DFT results

## Pb2SnTiO6 (space group P4mm)
mBJ results
remark: doubtful
mean electron mass: 0.99 m_e

## PtNiSi2 (space group Pmn21)
revPBE results
density of states within about 0.2 eV of the Fermi level: 0.298 states/eV per atom

## tetragonal Fe (space group I4/mmm, tetragonal), sheared by +6.75% between the [100] and [001] axes
GGA-PBEsol results
density of states within about 0.4 eV of the Fermi level: 1.310 states/eV per atom
largest spin moment on one atom: 1.513 μB
observed: unstrained Fe (γ (fcc)): ordered moment = 0.7 μB (for Fe, precipitates in fcc copper, 1.5-4.6 K, neutron diffraction)

## orthorhombic Hf₄CN₃ (space group Cmmm, orthorhombic), under biaxial strain of +1% in the (001) plane
r²SCAN results
density of states within about 0.2 eV of the Fermi level: 0.264 states/eV per atom

## monoclinic Al₂Ga₃BN₆ (space group Cm, monoclinic)
SevenNet-0 (machine-learned potential) results
energy of formation: -0.8 eV/atom

## monoclinic Fe₄ScLuO₈ (space group C2/m, monoclinic)
PET-OMat-S (machine-learned potential) results
remark: not the ground state
shear modulus (Hill average): 51.89 GPa
Young's modulus (Hill average): 138.8 GPa

## cubic NiMn (space group Pm-3m, cubic), fixed BeNi cell
GGA-PBEsol results
net moment: 0.4 μB/atom

## orthorhombic AlOCl (space group Pmmn, orthorhombic), under uniaxial strain of +1% in the [100] direction
PBE+D3(BJ) results
volume: 15 Å³/atom
observed: unstrained AlOCl (Pmmn): volume = 16.71 Å³/atom (diffraction)